Simulation summary

Formula; Symmetry; Case; observed; Functional; Remark; Result
GeSiO4; P21/c; -; -; PBE+D3(BJ); -; "computed widest gap near the Fermi level 2.767 eV; computed gap between filled and empty levels 2.767 eV"
HfS2 (hafnium sulfide); -; antimony on the sulfur site (SbS) in a sheet, x_Sb = 12.5%; -; HSE06; doubtful: the moment doesn't fit the electron count, so bands are partly filled on this k-mesh; "computed widest gap near the Fermi level 0.623 eV; computed gap between filled and empty levels 0.000 eV; net spin moment of the cell 0.556 μB; largest spin moment on one atom 0.175 μB"
orthorhombic PbHfO3; Pbam; neutral hafnium monovacancy (VHf), 40 atoms per supercell; undoped PbHfO3 (perovskite, Pbam): band gap 3.4 eV (optical measurement); vdW-DF-C09; -; "computed widest gap near the Fermi level 1.427 eV; computed gap between filled and empty levels 0.709 eV"
Li2WO4 (lithium tungsten oxide); Fd-3m; vanadium on the tungsten site, 1 out of 4; undoped Li2WO4 (R-3): optical gap 4.1 eV (direct-transition Tauc fit, Kubelka-Munk Tauc plot); PBE+U; -; "computed widest gap near the Fermi level 3.947 eV; computed gap between filled and empty levels 0.000 eV"
rutile GeO2; P42/mnm; neutral oxygen monovacancy (VO), (001)-oriented, in-plane biaxial strain of -2%, supercell size 24 atoms; undoped GeO2 (rutile, P42/mnm): band gap 4.68 eV (10 K, optical absorption); HSE06; -; "computed widest gap near the Fermi level 2.084 eV; computed gap between filled and empty levels 2.084 eV"
KAgO2 (potassium silver oxide); Cmcm; strontium on the potassium site (SrK), x_Sr = 25%; -; RPBE; -; "computed widest gap near the Fermi level 1.364 eV; computed gap between filled and empty levels 0.000 eV"
Cu2AlGaO4; P-3m1; neutral Ga-on-Al antisite, 32-atom cell; undoped CuAl0.5Ga0.5O2 (alloy, R-3m): band gap 2.84 eV (optical absorption); MS2; -; "computed widest gap near the Fermi level 1.118 eV; computed gap between filled and empty levels 1.118 eV"
MgBe2As2; P-3m1; neutral Be vacancy, 45-atom cell; -; LDA; -; "computed widest gap near the Fermi level 0.282 eV; computed gap between filled and empty levels 0.000 eV"
2H-AgGaO2; P63/mmc; N substituting for O, 6.25% N; undoped AgGaO2 (α, R-3m): band gap 2.4 eV; HSE06+D3(BJ); -; "computed widest gap near the Fermi level 1.516 eV; computed gap between filled and empty levels 0.000 eV"
Li2TiO3 (lithium titanium oxide); Immm; -; -; r2SCANh; -; "computed widest gap near the Fermi level 3.377 eV; computed gap between filled and empty levels 3.377 eV"
MnBiSbTe4; -; nanosheet; -; PBEsol; -; "computed widest gap near the Fermi level 0.324 eV; computed gap between filled and empty levels 0.324 eV"
CaSnSiO5; C2/c; Ga substituting for Si, 1 in 4; -; RPBE; -; "computed widest gap near the Fermi level 3.403 eV; computed gap between filled and empty levels 0.000 eV"
Sc3AlN4 (scandium aluminum nitride); I4/mmm; lead on the aluminum site (PbAl), 1 out of 4; -; PBEsol; -; "computed widest gap near the Fermi level 0.429 eV; computed gap between filled and empty levels 0.000 eV"
2H-MoS2; -; -; -; PBE0; -; "computed widest gap near the Fermi level 2.074 eV; computed gap between filled and empty levels 2.074 eV"
MgCd3Zn2O6 (magnesium cadmium zinc oxide); P3m1; -; -; mBJ; -; "computed widest gap near the Fermi level 1.554 eV; computed gap between filled and empty levels 1.554 eV"
MgCdZn4O6 (magnesium cadmium zinc oxide); P3m1; -; -; PBEsol; -; "computed widest gap near the Fermi level 0.265 eV; computed gap between filled and empty levels 0.265 eV"